Simulation summary

Compound; Space group; Case; Method; Remark; Result; measured
Ti4PdPt3Si4; P-43m, cubic; -; rSCAN; -; formation enthalpy -0.95 eV atom⁻¹; -
Pd3Li3Al2; Pmm2, orthorhombic; Li_Al[0] (site 2 of 2), 32-atom cell, chemical potentials of the pure elements; DFT (PBE); -; formation energy E_f 0.46 eV; -
Al3GaSb4; P-43m; -; PBE+D4; -; calculated VBM–CBM gap 0.49 eV; -
In2Ga4As3N3; Cm; -; DFT (PBE); -; "average bond length from N to its 4 closest atoms 2.104 Å; average bond length from As to its 4 closest atoms 2.526 Å"; -
In6PAs3Sb2; Cm, monoclinic; Cd_In (site 2 of 6), sublattice concentration 1/12; DFT (PBEsol); -; "lattice constant a 5.862 Å; b 5.740 Å; c lattice constant 17.19 Å; average distance from the dopant site to its 5 nearest neighbors 2.904 Å; volumetric strain based on volume per atom -0.713 %"; -
SnGe; R-3m, rhombohedral; (0001) surface plane, H-passivated thin film, t = 7.1 Å; DFT (PBEsol); -; valence band maximum below the vacuum level 4.58 eV; -
Hf3ZrAu6In6; I-42m, tetragonal; -; PET-MAD-S 1.6 (machine-learned potential); -; "Hill-averaged shear modulus GH 32.80 GPa; Young's modulus (Voigt–Reuss–Hill average) 89.21 GPa; maximum zone-centre phonon frequency ω_max of the modelled cell 187.8 1/cm; excess enthalpy over a mechanical mixture of P-4m2 Zr2Au3In3 and P-4m2 Hf2Au3In3 3.204 meV per atom"; -
Mo2Co2Ni; I4/mmm, tetragonal; (110) surface plane, slab thickness = 3.7 Å; DFT (PBEsol); -; surface energy per unit area 2.83 J m⁻²; -
MgGeN2 (magnesium germanium nitride); R3m, rhombohedral; Ge_i[0], 28 atoms per supercell; r2SCAN+D3(BJ); -; "calculated width of the largest electronic gap close to EF 1.390 eV; calculated energy separation between the highest filled and lowest empty states 1.390 eV"; MgGeN2 (Pna21): band gap = 4.28 eV (film, optical transmittance)
MgZnSe2; P63mc, hexagonal; (10-10) surface plane, slab thickness = 10.6 Å; DFT (PBEsol); -; calculated Eg^dir 1.440 eV; -
Ga2AlAs3; Pm, monoclinic; -; hybrid DFT (HSE06); -; calculated VBM–CBM gap 1.77 eV; -
GaBNSb; R3m, rhombohedral; (11-20) surface plane, slab thickness = 7.0 Å; DFT (PBEsol); -; "⟨dNN⟩ 1.782 Å; film thickness (nucleus to nucleus) 6.144 Å; shortest interatomic distance 1.408 Å"; -
NiPdMn2; I4/mmm, tetragonal; -; DFT (PBEsol); not the ground state; "bare c-axis plasma frequency ωp,c 6.851 eV; mean ρ0 × λ over crystal directions 9.966 10⁻¹⁶ Ω m²; in-plane ρ0 × λ (⊥ c) 13.43 10⁻¹⁶ Ω m²; (ρλ)_c 6.576 10⁻¹⁶ Ω m²"; -
CuScAsCl; R3m, rhombohedral; ultrathin sheet, 2 ML; DFT (r2SCAN); doubtful; vacuum work function 3.63 eV; -
MgCdTe2; R3m, rhombohedral; In_Mg, -2% equibiaxial strain in (0001) ∥ cubic {111}, replacing 1 in every 7; MACE-MPA-0 (machine-learned potential); -; energy of substitution 1.56 eV; -
SiGe; P3m1, trigonal; Sb_Ge (next to 4 Si), sublattice concentration 1/16; DFT (r2SCAN); doubtful: it includes the strain energy of another functional's geometry; energy of substitution 1.12 eV; -